Ag4SrSb2 (R-3m): theory against experiment

Lattice constant a. Measurements give 4.74 Å (trigonal CaCu4P2-type, hexagonal setting, X-ray diffraction). Calculations give 4.682 Å with PBEsol, 4.785 Å with PBE and 4.749 Å with r2SCAN.

Volume. Measurements give 23.19 Å³/atom (295 K, diffraction). Calculations give 22.46 Å³/atom with PBEsol, 23.78 Å³/atom with HSE06, 23.55 Å³/atom with r2SCAN, 23.92 Å³/atom with PBE, 23.97 Å³/atom with PET-OMat-S (machine-learned potential), 23.02 Å³/atom with r2SCAN+rVV10, 24.12 Å³/atom with SevenNet-l3i5 (machine-learned potential), 23.93 Å³/atom with MACE-MPA-0 (machine-learned potential), 23.13 Å³/atom with rev-vdW-DF2, 23.9 Å³/atom with SevenNet-0 (machine-learned potential), 22.84 Å³/atom with the RPA on the volume (on r2SCAN's orbitals), 23.55 Å³/atom with r2SCAN+SOC, 25.01 Å³/atom with revPBE and 22.82 Å³/atom with OFR2.

Lattice constant c. In the lab it is 25.029 Å (trigonal CaCu4P2-type, hexagonal setting, X-ray diffraction). Calculations give 25.39 Å with PBE, 24.84 Å with PBEsol and 25.35 Å with r2SCAN.